Al₆AsN₃P₂ (#156) by DFT-LDA => atomic volume 15 Å^3/atom
GeSi3 (Pmn21) by PBEsol+SOC => computed lowest direct bandgap 0.485 eV
Cr₂Tl (#139), -1.5% biaxial strain in the (001) plane by GGA-PBEsol => atomic volume 15 Å^3/atom
Ca₂O₈PbV₂ (#160) by PBE+U => atomic volume 14 Å^3/atom
Co2PdPtNi2 (P3m1), +0.8% uniaxial strain along [0001] by EAM (force field) => E_strained − E_unstrained 0.507 meV atom⁻¹, σ (uniaxial, tension positive) 1.641 GPa
ordered In₀.₅Ga₀.₅N (#156), -0.75% biaxial strain in the (0001) plane by DFT-LDA (remark: without LO-TO splitting) => highest-frequency Γ mode without LO–TO splitting 674 1/cm
MoSnTe₄ (#10) by DFT-LDA => density of states within about 0.2 eV of the Fermi energy 0.668 states/eV per atom
anatase (titanium dioxide), started as C2/c by GW (G0W0@PBE) => computed energy band gap 3.6 eV; vs experiment: band gap = 3.2 eV (anatase)
InN₄Sc₂Y (#119), +2% biaxial strain in the (001) plane by GGA-PBE => E_strained − E_unstrained 9.516 meV atom⁻¹, average in-plane stress (tensile positive) 5.848 GPa
Hf₂NbO₈Zr (#115) by GGA-PBE => E_form -3.2 eV atom⁻¹
stannite Cu2ZnGeSe4 (I-42m), -1.5% biaxial strain in the (001) plane by GGA-PBEsol => E_strained − E_unstrained 2.499 meV atom⁻¹, average in-plane stress (tensile positive) -1.217 GPa
InTaO4 (P2/c), on the lattice of GdTaO4 by CHGNet 0.3.0 (machine-learned potential) (remark: without LO-TO splitting) => highest-frequency Γ mode without LO–TO splitting 702 1/cm; vs experiment: unstrained InTaO4 (P2/c): highest zone-centre phonon = 829 cm⁻¹ (powder, Raman scattering)
Ag₂Cu₇NiPt₂ (#47) by EAM (force field) (remark: without LO-TO splitting) => highest-frequency Γ mode without LO–TO splitting 249 1/cm
InO₆Sc₃ (#7) by r²SCAN (remark: doubtful: it includes the strain energy of another functional's geometry) => E_form -3.3 eV atom⁻¹
Co₂CuNi₂ (#160), +0.75% biaxial strain in the (0001) plane by PET-OMat-S (machine-learned potential) => atomic volume 11 Å^3/atom
P4S5 (P21/m), +0.75% uniaxial strain along [001] by r2SCAN+D3(BJ) => a 6.374 Å, b 10.81 Å, lattice parameter c 6.648 Å, ρ 2.298 g/cm³, mean nearest-neighbor separation 2.107 Å, shortest center-to-vertex distance in the S coordination polyhedron 2.101 Å; vs experiment: unstrained P4S5 (β, P21/m): density = 2.26 g/cm³ (single crystal, X-ray density, X-ray diffraction)
InTe, sheet by HSEsol => electron affinity 3.6 eV
GaInO₃ (#8) by GGA-PBE (remark: doubtful) => hole conductivity effective mass (directional harmonic mean) 4.294 mₑ
rock-salt magnesium selenide by GGA-PBEsol => E_form -1.3 eV atom⁻¹; vs experiment: formation enthalpy = -272 kJ/mol (NaCl type (B1), 298 K)
Ba₂InO₆P (#123) by PET-OMat-S (machine-learned potential) => elastic stiffness c44 65.30 GPa
SnSiO4 (Imm2) by PBEsol+U => average electron effective mass 0.72 mₑ
4H-barium ruthenate, +2% biaxial strain in the (0001) plane by GGA-PBEsol => strain perpendicular to the (0001) plane -1.199 %
ordered Sn₀.₅Ge₀.₅O₂ (#14), +1.5% biaxial strain in the (100) plane by HSE06@PBE => computed lowest direct bandgap 2.303 eV
RhRu₅ (#12) by GGA-PBEsol => computed energy band gap 0.0 eV
PdNiGeSi (P4mm), +1.6% biaxial strain in the (100) plane by r²SCAN => computed energy band gap 0.0 eV
Mg₄SrZr (#187) by DFT-LDA (remark: doubtful) => density of states within about 0.4 eV of the Fermi energy 1.013 states/eV per atom
Pt2GeSi (P4/mmm) by GGA-PBE => ρ 12.87 g/cm³, mean nearest-neighbor separation 2.666 Å, average distance from the Pt site to its 13 nearest neighbors 2.849 Å
SrNi2As2 (I4/mmm), +3% biaxial strain in the (001) plane, other dimensions held by GGA-PBE (remark: without LO-TO splitting) => highest-frequency Γ mode without LO–TO splitting 202 1/cm
RuSi₄V (#123) by GGA-PBEsol => density of states within about 0.2 eV of the Fermi energy 0.477 states/eV per atom
cobalt rhodite (CoRh₂O₄) (#227), -2.25% biaxial strain in the (001) plane, other dimensions held by GGA-PBE => maximum local spin moment 2.215 μB, average in-plane stress (tensile positive) -10.12 GPa; vs experiment: CoRh2O4 (Fd-3m): ordered moment = 3.11 μB (for Co, at 4 K, by neutron diffraction, on a powder)
InN₆Sc₅ (#8) by DFT-LDA (remark: doubtful: it includes the strain energy of another functional's geometry) => E_form -1.8 eV atom⁻¹
TiSiO4 (F-43m) by GGA-PBE => atomic volume 21 Å^3/atom